First-principles data

Q: What does r2SCAN meta-GGA give for half-Heusler ScPtSb [F-43m]?
A: The volume is 21.4 Å³/atom.

Q: What does r2SCAN meta-GGA give for EuB2S4 [P21/c]?
A: The volume is 18.6 Å³/atom.
When it is measured, the volume is 18.42 Å³/atom (diffraction).

Task: estimate the r2SCAN meta-GGA result for orthorhombic GdSn [Cmcm].
Answer: volume 28.2 Å³/atom

Q: What does rev-vdW-DF2 give for Nb3N2 [R-3c]?
A: The volume is 12.4 Å³/atom.

Q: What does r2SCAN meta-GGA give for monoclinic aluminium telluride (Al2Te3) [Cc]?
A: The volume is 32.7 Å³/atom.

Q: What does r2SCAN+rVV10 give for Hf4CO [R-3m]?
A: The volume is 15.7 Å³/atom.

Task: estimate the r2SCAN meta-GGA result for monoclinic Li2ZnSnSe4 [Pc].
Answer: volume 24.9 Å³/atom
As measured, Li2ZnSnSe4 (Pc) has a volume of 24.45 Å³/atom (296 K, diffraction).

Task: estimate the r2SCAN meta-GGA result for cubic Nd3TlC [Pm-3m].
Answer: volume 26.9 Å³/atom

Q: What does r2SCAN+U give for tetragonal LiCoAlF6 [P42nm]?
A: The volume is 10.3 Å³/atom.

Q: What does r2SCAN+rVV10 give for Li2SiS3 [Cc]?
A: The volume is 19.2 Å³/atom.

Q: What does r2SCAN+rVV10 give for monoclinic La2Bi4O9 [C2]?
A: The volume is 16.6 Å³/atom.

Q: What does vdW-DF-cx give for trigonal Tl6TeS2 [P31m]?
A: The volume is 30.2 Å³/atom.